Crystal  Symmetry  Case  Method  Remark  Result  lab value
brannerite-type manganese(II) metavanadate  -  -2% biaxial strain in the (010) plane  PET-OMat-S (machine-learned potential)  -  strain energy 3.535 meV per atom; avg. in-plane stress (+ = tension) -2.675 GPa  -
tetragonal Cu₂Au  I4/mmm, No. 139  -  DFT (PBEsol)  -  mean density of states in a window of roughly ±0.2 eV centred on EF 0.292 states/eV per atom; mean magnitude of the group velocity on the Fermi surface 10.42 10⁵ m/s  -
B2 sodium iodide  -  -  PET-OMat-S (machine-learned potential)  -  cell volume per atom 34 Å3/atom  NaI (Fm-3m): volume = 33.90 Å³/atom (diffraction)
orthorhombic ordered TiGa₀.₅Al₀.₅  Cmmm, No. 65  +1.5% uniaxial strain along [010]  PET-OMat-S (machine-learned potential)  without LO-TO splitting  highest phonon wavenumber at q = 0 (without LO–TO splitting) 316 cm⁻¹  -
orthorhombic TiWO₄  Cmmm, No. 65  -  PBE+rVV10L  -  mean density of states in a window of roughly ±0.2 eV centred on EF 0.589 states/eV per atom  -
SiGe5P8  Pm  -  AM05  -  enthalpy of formation 0.2 eV per atom  -
monoclinic ordered Sb₀.₅P₀.₅As₂Ga₂  Cm, No. 8  -  DFT (PBE)  doubtful: the gap is so narrow that the bands may be inverted  hole eff. mass (directional harmonic avg.) 0.540 m_e  -
CdSb2  Pna21  -  DFT (PBE)  -  cell volume per atom 37 Å3/atom  -
tetragonal Ga₂InP₃  I4̄m2, No. 119  -  DFT (PBEsol)  -  polycrystalline shear modulus in the Voigt-Reuss-Hill approximation 43.91 GPa; Young's modulus (Voigt–Reuss–Hill average) 110.9 GPa; elastic tensor component C11 144.6 GPa; elastic tensor component C12 30.18 GPa; elastic tensor component C13 57.83 GPa  -
orthorhombic InBN₂  Pmm2, No. 25  -  DFT-LDA  -  computed band gap 0.3 eV  -
SnGeSe2  Pmc21  -4.5% uniaxial strain along [100], other dimensions held  HSE06@PBE  -  computed band gap 0.8 eV  -
trigonal MoSeTe  P3̄m1, No. 164  -  PET-OMAD-S+D3(BJ) (machine-learned potential)  -  cell volume per atom 21 Å3/atom  -